Computed values

With HSE, we obtain for Nd4N2S3 (space group C2/m) (remark: 4f levels left out) a calculated minimum direct energy gap of 2.11 eV and a calculated E_g (with SOC) of 2.06 eV.
Calculations on LaPO4 (space group P6222) with HSE yield a calculated minimum direct energy gap of 7.10 eV. When LaPO4 (P21/c) is measured, the band gap is 8.7 eV.
Calculations on GdBiS3 (space group R3c) with r²SCAN yield a calculated minimum direct energy gap of 2.07 eV.
Calculations on BaNdGaO4 (space group P2_12_12_1) with HSE (remark: 4f levels left out) yield a calculated minimum direct energy gap of 5.53 eV and a calculated E_g (with SOC) of 5.49 eV.
Calculations on Ca3UO6 (space group P2_1/c) with HSE yield a calculated minimum direct energy gap of 4.11 eV.
Calculations on AgPd2Se3 (space group P-3m1) with HSE yield a calculated minimum direct energy gap of 0.39 eV and a calculated E_g (with SOC) of 0.17 eV.
Calculations on HgGeN2 (space group Pna2_1) with HSE yield a calculated minimum direct energy gap of 1.22 eV, a calculated density of 9.33 g/cc and an energy above the convex hull of competing phases of 419 meV per atom.
Calculations on Sr3Ge2O7 (space group I4/mmm) (non-spin-polarized) with r²SCAN yield a calculated minimum direct energy gap of 2.91 eV.
With HSE, we obtain for AgUBr6 (space group C2) a calculated minimum direct energy gap of 2.33 eV.
With HSE, we obtain for chalcopyrite LiGaSe2 a calculated minimum direct energy gap of 3.24 eV and a calculated E_g (with SOC) of 3.14 eV. Experiment gives it a band gap of 3.4 eV (powder, optical band gap).
With r2SCANh, we obtain for brookite TiO2 a calculated minimum direct energy gap of 3.60 eV, a calculated density of 4.16 g/cc and an energy above the convex hull of competing phases of 6 meV per atom. In experiments on TiO2 (Pbca), the band gap is 3.2 eV (brookite) and the density is 4.14 g/cm³ (brookite).
Calculations on Tl2ZrTe3 (space group C2/m) with HSE yield a calculated minimum direct energy gap of 0.76 eV and a calculated E_g (with SOC) of 0.40 eV.